crystal	space group	case	theory	remark	result	experimental value
BiIn4Te3	I4/mmm, tetragonal	(100) slab	PET-MAD	-	adsorption energy of whole H2O by a learned potential, which relaxed the structures -0.45 eV	-
Ti3AuN	Pm-3m, cubic	-	DFT (r2SCAN)	-	net magnetic moment 0.23 μB/atom	-
Sr24ZrSn3O32	Pm-3m, cubic	-	r2SCANh	-	volume 17.2 Å³/atom	-
MoFe14Co	Cmmm, orthorhombic	-	DFT (r2SCAN)	-	net magnetic moment 2.26 μB/atom	-
AgBe35O36	Cm, monoclinic	-	DFT (r2SCAN)	-	theoretical band gap 0.14 eV	-
antimony(III) azide	R-3, rhombohedral	-	r2SCAN+rVV10	-	net magnetic moment 0.00 μB/atom	-
V3Te4	C2/m, monoclinic	-	DFT (r2SCAN)	the magnetic order is undecided	net magnetic moment 1.00 μB/atom	-
CdZr(AsO4)2	I-4m2, tetragonal	-	r2SCAN+rVV10	-	formation energy -2.03 eV/atom	-
BaCd2V2O8	I41/acd, tetragonal	-	r2SCAN+U	-	shear modulus 28 GPa; Young's modulus 76 GPa	-
CaY2O4	Fd-3m, cubic	calcium-on-yttrium antisite	the study of a defect (r2SCAN, against HSE06's band edges, with one trapped carrier's self-interaction removed)	-	defect's formation energy in mid-gap, under the growth that favours it -0.16 eV	-
Zr3Al2N	P4132, cubic	-	DFT (r2SCAN)	-	largest atomic moment 0.07 μB; magnetisation 0.06 T; size of the spin polarisation at Fermi level 29 %; lead of parallel spins over the best other order 6 meV per magnetic atom	-
Ni5B2	C2/c	(30-1) surface, no spin	DFT (r2SCAN)	-	work function 4.95 eV	-
CaZnSn	P63mc	-	DFT (r2SCAN)	-	volume 23.6 Å³/atom	volume = 23.86 Å³/atom (diffraction)
Ca5Ge3O11	P-1, triclinic	-	hybrid DFT (HSE06)	-	theoretical least direct gap 5.19 eV	-
Lu5Ga3	P63/mcm, hexagonal	-	DFT (r2SCAN)	-	formation energy -0.55 eV/atom	-
Ba2AuScO4	P4/mmm, tetragonal	-	hybrid DFT (HSE06)	-	least vertical distance from the electrons' band to the next, near its edge, in HSE06, up to 5 eV 2.19 eV	-
Zn8InGa15O32	R-3m, rhombohedral	-	r2SCANh	-	theoretical band gap 4.02 eV	-
LiZn3Ga	Cmcm	-	r2SCAN+rVV10	-	bulk modulus 68 GPa	-
Mg7CdGe8As12P4	P1	-	r2SCANh	-	theoretical band gap with spin-orbit coupling 1.80 eV; density 4.10 g/cm³; energy above competing phases 10 meV/atom	-
YSBr	Pmmn, orthorhombic	-	r2SCAN+D4	-	net magnetic moment 0.00 μB/atom	-
Ag2ZnGeTe4	I-4	-	hybrid DFT (HSE06)	-	theoretical band gap 0.90 eV	-
Sr3Pd4As4	Pmmm, orthorhombic	(110) slab	DFT (r2SCAN)	-	work function 3.55 eV	-
CdMnTeO6	P312, trigonal	-	r2SCAN+U	-	volume 11.9 Å³/atom	-
Rh4GaSi3	Pm, monoclinic	-	DFT (r2SCAN)	-	density 8.49 g/cm³; energy above competing phases 45 meV/atom; cohesive energy 5.60 eV/atom; states at Fermi level 0.35 per eV per atom	-